As measured, LuOCl (R-3m) has a formation enthalpy of -981 kJ/mol (powder, 298 K, oxide melt drop solution calorimetry). We ran r²SCAN+D4 on LuOCl (R-3m) and found that its formation energy is -3.44 eV/atom.
We ran r²SCAN+rVV10 on PtBr2F (Immm) and found that its volume is 22.1 Å³/atom.
We ran r2SCAN meta-GGA on LiRu2As (Fm-3m, no. 225) and found that its volume is 12.5 Å³/atom.
We ran r2SCAN meta-GGA on Rh2IrZnAl2 (P-3m1, no. 164) and found that its phonon-limited resistivity at 300 K along the best direction in r2SCAN is 2.57 μΩ cm, its ratio of the highest to the lowest resistivity by direction in r2SCAN is 1.57, its phonon-limited resistivity at 77 K by Ziman's formula in r2SCAN is 0.38 μΩ cm, its rise of the phonon-limited resistivity with temperature at 300 K in r2SCAN is 0.38 % per K, its Drude lifetime of the electrons at 300 K is 58.0 fs and its plasma energy in r2SCAN is 5.36 eV.
When Pb2ThO4 (P-3m1, no. 164) is calculated with HSE06 hybrid DFT, the net magnetic moment is 0.00 μB/atom.
When sudburyite (PdSb) is calculated with r²SCAN, from the optical spectrum, the plasma energy of the free electrons is 6.85 eV.
We ran r2SCAN meta-GGA on ordered Li2MgGa0.5Al0.5 (P-4m2, no. 115) and found that its net magnetic moment is 0.00 μB/atom.
We ran r2SCAN meta-GGA on LuNi2Ge2 (I4/mmm, no. 139) and found that its formation energy is -0.65 eV/atom.